[rev-vdW-DF2] orthorhombic ordered Sn₀.₅Ge₀.₅Se in Pmc2₁, two-dimensional (2D) nanosheet, 1 monolayer: computed E_gap = 1.03 eV
[PBE] rhombohedral lead tin selenide (PbSnSe₂) in R3̄m: cell volume per atom = 28.8 A^3/atom
[optB88-vdW] trigonal WSSe in P3̄m1, two-dimensional (2D) nanosheet, 4-layer slab: E_vac − E_CBM = 3.87 eV
[HSE06@PBE] chalcopyrite ZnSiP2 in I-42d, (110) surface, 17.2 Å film: E_vac − E_VBM = 6.03 eV
[PBE] trigonal SnGe₄Si in P3m1, N incorporated on the Ge sublattice (site 7 of 8), substitution level 1/24: lattice parameter a = 4.120 angstrom, c-axis length = 20.10 angstrom, average of the 4 shortest interatomic distances from the doping site = 2.143 angstrom, relative change in volume per atom = -2.362 %
[PBE+D3(BJ)] TaSn2Se6 in P-3m1, Sc substituting for Sn, 1 in 8: substitutional energy = -2.55 eV
[r²SCAN] monoclinic WGeSi in Cm: DOS near E_F (about ±0.4 eV) = 0.155 states/eV per atom
[LDA] W2MoS3Se3 in Cm, sheet, 1 layer (remark: doubtful): E_vac − E_CBM = 4.21 eV
[PBEsol] tetragonal niobium nickel silicide (Nb₄NiSi) in P4/mcc, Pt incorporated on the Ni sublattice, substitution level 1/4: lattice parameter a = 6.197 angstrom, c-axis length = 4.955 angstrom, average of the 10 shortest interatomic distances from the doping site = 2.637 angstrom, relative change in volume per atom = 1.737 %
[HSE03] brucite-type H₂FeO₂, two-dimensional (2D) nanosheet, 3-layer slab: maximum local spin moment = 3.692 μ_B
[LDA] In2SeS in P63mc, sheet, 2 layers (remark: doubtful): E_vac − E_CBM = 5.36 eV
[r²SCAN] monoclinic ordered Sn₀.₂₅Si₀.₂₅Ge₀.₅ in Pm: Si–neighbour distance averaged over the 4 closest atoms = 2.453 angstrom
[r²SCAN] rhombohedral ruthenium nickel germanide (RuNiGe₄) in R3̄m, (112̄0) facet, thickness t = 8.1 Å: DOS near E_F (about ±0.2 eV) = 0.498 states/eV per atom
[PBE] monoclinic potassium gallium phosphide (K₃GaP₂) in C2/c, (110) facet, thickness t = 7.3 Å: computed minimum direct band gap = 1.221 eV
[BLYP] L10 FePd in P4/mmm: DOS near E_F (about ±0.2 eV) = 0.641 states/eV per atom, Fermi-surface average of v_F = 4.648 10⁵ m/s, spin polarisation of the electronic states near the Fermi level = -61.91 %, maximum local spin moment = 2.907 μ_B; vs experiment: ordered moment = 3.01 μB (for Fe, extrapolated from room temperature to 0 K, by neutron diffraction)
[PBEsol] (112̄0) A-type Y₂O₃ surface, thickness t = 3.6 Å: E_vac − E_CBM = 1.75 eV; vs experiment: Y2O3 (Ia-3): electron affinity = 1.84 eV
[PBEsol] body-centered cubic Au: DOS near E_F (about ±0.4 eV) = 0.280 states/eV per atom
[PBEsol] trigonal yttrium scandium gallium nitride (YScGaN₃) in P3m1, neutral Y antisite on the Ga site, pure-element reservoirs, 24-atom supercell: formation enthalpy = -2.35 eV
[PBE] rhombohedral scandium oxide (Sc₂O₃) in R3̄c, neutral interstitial Sc, O-rich limit, 40-atom supercell (remark: doubtful: it includes the strain energy of another functional's geometry): formation enthalpy = 11.76 eV
[PET-OMat-S+D3(BJ) (machine-learned potential)] MgZn2S3 in R3m, Ga substituting for Zn (site 1 of 2), 1 in 8: substitutional energy = 1.20 eV
[HSEsol] gamma-HMnO2 in P21/c, N substituting for O (3-fold site), 1 in 16: computed widest band gap in the vicinity of the Fermi level = 1.943 eV, computed electronic gap between occupied and empty levels = 1.943 eV, total magnetization of the cell = 1 μ_B, maximum local spin moment = 3.303 μ_B
[PBEsol] tetragonal ordered ZnSe₀.₂Te₀.₈ in I4̄: enthalpy of formation = -0.44 eV atom⁻¹
[PBEsol] monoclinic ordered Zr₀.₅Ti₀.₅O₂ in C2/m (remark: doubtful: it includes the strain energy of another functional's geometry): enthalpy of formation = -3.35 eV atom⁻¹; vs experiment: ZrTiO4 (Pbcn): formation enthalpy = -2024.1 kJ/mol, or -3.4964 eV/atom (298 K)
[HSE06] SbTaS4, sheet: E_vac − E_VBM = 5.57 eV
[LDA] (110) antifluorite Na₂Te surface, thickness t = 12.9 Å: E_vac − E_VBM = 4.82 eV
[PBE] monoclinic AlNbO₄: enthalpy of formation = -2.87 eV atom⁻¹
[PBE] Li2Ag in R3m, (11-20) surface, 5.9 Å film: γ_surf = 0.52 J/m2
[PBE+D3(BJ)] (112̄0) trigonal ordered Cd₀.₅Hg₀.₅S surface in P3m1, thickness t = 8.4 Å: computed E_gap = 1.59 eV
[HSE06@PBE] trigonal magnesium cadmium zinc sulfide (Mg₂CdZn₃S₆) in P3m1: computed widest band gap in the vicinity of the Fermi level = 2.991 eV, computed electronic gap between occupied and empty levels = 2.991 eV
[HSE06@PBE] Ga2Al2AsP3 in Fmm2: computed E_gap = 2.16 eV
[PBE] AgPd6AuSn4 in P-3m1, neutral Sn vacancy (next to 3 Au and 8 Pd), 36-atom cell: mean radial shift ⟨Δr⟩ of the defect's first neighbours (negative if inward) = -0.014 angstrom, maximum change in position of a host atom = 0.734 angstrom
[WC] hexagonal nickel zinc oxide (Ni₃Zn₂O₈) in P6₃mc, neutral Zn vacancy defect (6-fold site), 26-atom simulation cell: total magnetization of the cell = 1.999 μ_B, maximum local spin moment = 0.400 μ_B